Crystal & Space group & Case & experimental value & Theory & Remark & Result \\
\hline
HfNbO4 & P-4m2 & +3.6% uniaxial strain along [001], other dimensions held & - & GGA-PBEsol & - & ⟨d$_{NN}$⟩ 2.036 Å; d$_{min}$(O–first shell) 2.025 Å; d$_{max}$ from O to its first coordination shell 2.651 Å \\
TiSiGe & C2/m, monoclinic & ε$_{biax}$ = +2.4% in the (001) plane, all other strains zero & - & revTPSS & doubtful: the result may have an error that comes from the set-up or the analysis & elastic strain energy 2.307 meV/atom; mean in-plane normal stress in the tension-positive convention 6.793 GPa \\
CaCdZn$_{2}$O$_{4}$ & Amm2, orthorhombic & (010) plane strained biaxially by -1.5% & - & PET-OMat-S+D3(BJ) (machine-learned potential) & - & elastic strain energy 3.641 meV/atom; mean in-plane normal stress in the tension-positive convention -2.545 GPa \\
InGaAlN3 & Cc & - & - & GGA-PBEsol & - & average electron effective mass 0.16 mₑ \\
Sc$_{6}$InN$_{7}$ & Immm, orthorhombic & uniaxial [010] strain of -1.5% & - & AM05 & doubtful: the gap is so narrow that the bands may be inverted & orientationally averaged effective hole mass (harmonic average) 0.398 mₑ \\
KTiPCl & R3m, rhombohedral & uniaxial ε_[0001] = -4.5%, ε$_{⊥}$ = 0 & - & GGA-PBEsol & - & ⟨d$_{NN}$⟩ 2.631 Å; d$_{min}$(Cl–first shell) 2.695 Å; d$_{max}$ from Cl to its first coordination shell 2.695 Å \\
InAlO$_{3}$ & R3c, rhombohedral & - & - & GGA-PBE & - & orientationally averaged effective hole mass (harmonic average) 2.829 mₑ \\
ordered In$_{0.25}$Ga$_{0.25}$Al$_{0.5}$P & R3m, rhombohedral & (10$\bar{1}$0) plane strained biaxially by -0.75% & - & PBE+D3 & - & elastic strain energy 1.187 meV/atom; mean in-plane normal stress in the tension-positive convention -1.169 GPa \\
YInN$_{2}$ & R$\bar{3}$m, rhombohedral & external pressure of 3 GPa & - & GGA-PBEsol & - & ε(0) 33.9 \\
ZrNbMn & Imma, orthorhombic & uniaxial [001] strain of +1.6% & - & PW91 & - & DOS within ~0.2 eV of E$_{F}$ 0.859 states/eV per atom; largest atomic spin magnetic moment 0.001 μB \\
O3-nickel(IV) oxide & - & initially R$\bar{3}$m & - & PET-MAD-S 1.6 (machine-learned potential) & doubtful: it includes the strain energy of another functional's geometry & total-energy difference E − E_I4/m -55.62 meV/atom \\
Ta$_{2}$NbN$_{3}$ & P$\bar{6}$, hexagonal & - & - & GGA-PBEsol & - & volume per atom 11.2 Å3/atom \\
CoAl$_{3}$ & P4/mmm, tetragonal & uniaxial [100] strain of +1.2% & - & PET-OMat-S (machine-learned potential) & - & lowest zone-centre optic mode frequency (negative when imaginary) 61.15 cm^-1 \\
CoNi$_{3}$Sn$_{4}$ & P2/m, monoclinic & - & - & MACE-MPA-0 (machine-learned potential) & - & volume per atom 17.5 Å3/atom \\
Na$_{2}$BaMgP$_{2}$O$_{8}$ & P$\bar{3}$m1, trigonal & - & Na2BaMgP2O8 (P-3): volume 12.17 Å³/atom (diffraction) & GGA-PBEsol & - & volume per atom 12.1 Å3/atom \\
AlRuO$_{3}$ & Pm$\bar{3}$m, cubic & - & - & revPBE & not the ground state; doubtful & net magnetic moment μ 0.98 μB/atom \\